CoOPdS (R3m), biaxially strained by +2% in the (11-20) plane by PBEsol -> volume 12.8 Å³/atom
wurtzite BrLi by PET-OMat-S (machine-learned potential) -> volume 25.6 Å³/atom; vs experiment: BrLi (Fm-3m): volume = 20.81 Å³/atom (diffraction)
InAl2P3 (P3m1), at 4 GPa by PBE -> volume 21.5 Å³/atom
ordered Sc₀.₅In₀.₅N (Cm), uniaxially strained by -1.5% along [010] by PBE -> volume 12.2 Å³/atom
hafnium tin sulfide HfSn₂S₆ (C2/m) by rev-vdW-DF2 -> volume 23.0 Å³/atom
silver copper antimonide AgCu₂Sb (P3m1), uniaxially strained by -1.5% along [11-20] by PBE -> volume 17.7 Å³/atom
tantalum vanadium oxide Ta₃VO₁₀ (Pm), biaxially strained by +1.5% in the (001) plane by r2SCAN -> volume 13.6 Å³/atom
CCrNbSi (R3m) by PET-OMat-S (machine-learned potential) -> volume 12.7 Å³/atom
ordered Sc₀.₇₅Al₀.₂₅N (C2/m), biaxially strained by -0.8% in the (001) plane by r2SCAN -> volume 10.5 Å³/atom
Ge₂Pt₆Si (P-6) by PET-OMat-S (machine-learned potential) -> volume 15.6 Å³/atom
AgAsClNi (R3m) by PBE -> volume 18.7 Å³/atom
SrLuFe2O5 (Pmma) by PBE+U -> volume 12.8 Å³/atom
W2Mo3N5 (P-6m2), -0.8% biaxial strain in the (0001) plane by PBEsol -> volume 9.9 Å³/atom
intermetallic Lu₃NiGa₅ (P-62m), uniaxially strained by +0.5% along [0001] by PBE -> volume 18.6 Å³/atom
zinc-blende CHf by PBEsol -> volume 15.6 Å³/atom
lithium osmium oxide LiOsO₃ (R-3c), biaxially strained by +1.5% in the (0001) plane by PET-OMAD-S (machine-learned potential) -> volume 9.9 Å³/atom
BaSb2O6 (P-31m) by MACE-MPA-0 (machine-learned potential) -> volume 16.4 Å³/atom; vs experiment: volume = 15.59 Å³/atom (294 K, diffraction)
Rb2PbO2 (P212121) by r2SCAN -> volume 25.0 Å³/atom
FH₂La (P6/mmm), uniaxially strained by +1% along [11-20] by PBE -> volume 17.8 Å³/atom
h-BN, biaxially strained by -2.25% in the (0001) plane by rev-vdW-DF2 -> volume 8.5 Å³/atom; vs experiment: unstrained BN (P63/mmc): volume = 9.04 Å³/atom (diffraction)
CuF₄P (Cmmm), under 12 GPa by RPBE -> volume 12.1 Å³/atom
intermetallic HfTa₂ (Fd-3m) by r2SCAN -> volume 19.8 Å³/atom
ordered Ba₀.₅Ca₀.₅ZrO₃ (Imm2) by PBEsol -> volume 13.8 Å³/atom
titanium tungsten tantalum silicide TiW₂TaSi₄ (Pmm2) by PET-MAD-S 1.6 (machine-learned potential) (remark: doubtful: it relaxed to a cell whose proportions differ from the given one's by over 8%) -> volume 15.4 Å³/atom
nickel manganese tin oxide NiMn₂SnO₆ (R3), biaxially strained by +1.5% in the (0001) plane by MACE-MPA-0 (machine-learned potential) -> volume 11.2 Å³/atom
ordered PbS₀.₅Te₀.₅ (R-3m) by PET-OMat-S (machine-learned potential) -> volume 31.0 Å³/atom
Al3Sb2As (P3m1) by LDA -> volume 26.3 Å³/atom
intermetallic Cu₂NiSn (Cmcm), biaxially strained by +0.5% in the (001) plane by PBEsol -> volume 13.5 Å³/atom; vs experiment: unstrained Cu2NiSn (Fm-3m): volume = 13.26 Å³/atom (diffraction)
yttrium scandium indium nitride YScInN₃ (Imm2) by PBEsol -> volume 12.7 Å³/atom
potassium iron vanadium fluoride KFeVF₆ (Imma) by PBE+U -> volume 16.4 Å³/atom
hcp Ir, biaxially strained by -3% in the (11-20) plane by MEAM (force field) -> volume 13.7 Å³/atom; vs experiment: unstrained Ir (Fm-3m): volume = 14.15 Å³/atom (diffraction)
LuWAs3 (R-3c), at 4 GPa by PBEsol -> volume 19.9 Å³/atom